Calculated properties

| formula | space group | case | functional | result | measured |
|---|---|---|---|---|---|
| monoclinic Tl₂Ge₂O₅ | C2, monoclinic | carriers: electrons | HSE06 | HSE06 electron effective mass along the lightest direction 0.91 m_e; HSE06 electron effective mass along the heaviest direction 1.78 m_e; assured electron density-of-states effective mass (HSE06) 1.19 m_e; HSE06 Fermi surface complexity factor for electrons 1.1; assured electron complexity factor (HSE06) 1.1; smallest HSE06 direct gap between the first and second conduction bands near the band edge 0.87 eV | - |
| hexagonal scandium(III) selenite (Sc₂(SeO₃)₃) | P6₃/m, hexagonal | - | r2SCAN+rVV10 | bulk modulus B0 26 GPa | - |
| orthorhombic silver(I) tricyanomethanide (AgC₄N₃) | Ima2, orthorhombic | - | r2SCAN+rVV10 | ρ 2.77 g/cc; energy relative to competing phases 523 meV per atom; cohesive energy of the solid 5.54 eV atom⁻¹ | - |
| SbB3O6 | C2 | - | HSEsol | E_form -2.27 eV atom⁻¹ | - |
| tetragonal Cs₂CuGaBi₂ | P4₂/m, tetragonal | - | r2SCAN | atomic volume 40.2 Å^3/atom | - |
| zinc-blende germanium carbide | - | - | r2SCAN | E_form 0.37 eV atom⁻¹ | - |
| 4H-carborundum | - | V_Si (q = 0) center | r2SCAN | total magnetic moment difference (cell with one vacancy minus perfect cell) 0.00 μ_B | - |
| monoclinic Mn₂GeSi₄O₁₂ | C2, monoclinic | - | r2SCAN+U+rVV10 | E_form -2.65 eV atom⁻¹ | - |
| rhombohedral Ba₂Y₂Bi₃ | R-3m, rhombohedral | - | r2SCAN+rVV10 | energy of exfoliation 37.3 meV Å⁻²; exfoliation energy without dispersion correction 30.3 meV Å⁻² | - |
| monoclinic Ge₃As₂P | C2/m, monoclinic | - | r2SCAN+rVV10 | atomic volume 22.8 Å^3/atom | - |
| monoclinic Ti₃Cr₂Si₃ | C2/m, monoclinic | - | r2SCAN | max. atomic moment 2.18 μ_B; μ0M 0.00 T; abs(P(EF)) 0.00 %; energy of the lowest non-ferromagnetic order relative to the ferromagnetic state -34 meV per magnetic atom | - |
| orthorhombic InGaN₂ | C222, orthorhombic | - | r2SCAN | calculated band gap Eg 0.52 eV | In0.5Ga0.5N (alloy, wurtzite, P63mc): band gap = 1.75 eV (film, 295 K, optical absorption) |
| rhombohedral Ru₄GeSi₃ | R3, rhombohedral | - | r2SCAN | ion-clamped dielectric constant (r²SCAN) 35.93 | - |
| cubic lanthanum disilicide (LaSi₂) | P4₃32, cubic | (100) facet | r2SCAN | γ_surf 0.72 J m-2 | - |
| orthorhombic SnP₂N₄ | Cmm2, orthorhombic | - | r2SCAN+rVV10 | E_form -0.52 eV atom⁻¹ | - |
| triclinic Ba₁₁PbBi₈Te₄O₃₆ | P1, triclinic | - | HSE06 | calculated band gap Eg 3.24 eV | - |